Calculated properties

We ran HSE12 on the (112̄0) face of ordered Hf₀.₅Ti₁.₅CN [R3m, rhombohedral] (film thickness 6.1 Å) and found that its computed VBM–CBM gap is 0.00 eV. When the (001) face of Mo₈NbTa₂ [C2/m, monoclinic] (film thickness 13.7 Å) is calculated with HSE06, the computed VBM–CBM gap is 0.00 eV. When the (001) face of In₂Te [C2/m, monoclinic] (film thickness 18.5 Å) is calculated with HSE06, the computed VBM–CBM gap is 0.00 eV. When MnPbZnMgO₆ [R3, rhombohedral] is calculated with r2SCAN, the computed VBM–CBM gap is 1.58 eV. We ran HSE12+SOC on Bi₂SrLi₄ [R3̄m, rhombohedral] and found that its computed VBM–CBM gap is 0.52 eV. We ran PBEsol on YAu [Cmcm] and found that its computed VBM–CBM gap is 0.00 eV. We ran PBEsol on the (100) face of Cu₂Ag₇ [P1̄, triclinic] (film thickness 4.8 Å) and found that its computed VBM–CBM gap is 0.00 eV. We ran r²SCAN+rVV10 on CdPb₄STe₄ [R3̄m, rhombohedral] and found that its computed VBM–CBM gap is 0.69 eV. We ran HISS on the (0001) face of Cu₂NiMg₄ [R3̄m, rhombohedral] (film thickness 14.0 Å) and found that its computed VBM–CBM gap is 0.00 eV. We ran r2SCAN on Ta₂ScLaO₈ [P2, monoclinic] and found that its computed VBM–CBM gap is 4.45 eV. When InBiSe3 (alloy, R-3m) is measured, the band gap is 0.85 eV (film, optical). When the (010) face of InBiSe₃ [Pnma, orthorhombic] (film thickness 8.2 Å) is calculated with HSE06, the computed VBM–CBM gap is 2.19 eV. We ran HSE06 on the (101) face of Ti₂Sr₃O₆ [I4/mmm, tetragonal] (film thickness 7.6 Å) and found that its computed VBM–CBM gap is 0.00 eV. We ran HISS on Zn₂MgTe₃ [I4̄m2, tetragonal] and found that its computed VBM–CBM gap is 2.76 eV. When the (010) face of AuBaSbTe₃ [P2₁/m, monoclinic] (film thickness 6.7 Å) is calculated with PBEsol, the computed VBM–CBM gap is 0.57 eV. When the (001) face of InCu₃Au [Imma, orthorhombic] (film thickness 12.7 Å) is calculated with LDA, the computed VBM–CBM gap is 0.00 eV. When HgAg₂SiOSe₃ [Cm, monoclinic] is calculated with M06-SX, the computed VBM–CBM gap is 1.28 eV. Experiment gives PtGe2 (Pnnm) a band gap of 0 eV (metallic, no gap). When platinum digermanide [Pnnm, orthorhombic] is calculated with HSEsol, the computed VBM–CBM gap is 0.00 eV. When Fe5Sb3As [Imm2] is calculated with HSE06, the computed VBM–CBM gap is 0.00 eV. When Au₂Ni₂La₃ [P1̄, triclinic] is calculated with HSE06, the computed VBM–CBM gap is 0.00 eV. We ran LDA on Cu₆TiY [Pmm2, orthorhombic] and found that its computed VBM–CBM gap is 0.00 eV. When Pt₄Fe [I4/m, tetragonal] is calculated with HSE12, the computed VBM–CBM gap is 0.00 eV. We ran r²SCAN+rVV10 on a two-dimensional crystal of Si₂Te [Cmcm, orthorhombic] (2-layer stack) and found that its computed VBM–CBM gap is 0.00 eV. When the (100) face of LaSrSi₄ [I4̄m2, tetragonal] (film thickness 4.4 Å) is calculated with r²SCAN+SOC, the computed VBM–CBM gap is 0.00 eV. When the (110) face of Ru₂Mo [C2/m, monoclinic] (film thickness 7.8 Å) is calculated with PBEsol, the computed VBM–CBM gap is 0.00 eV.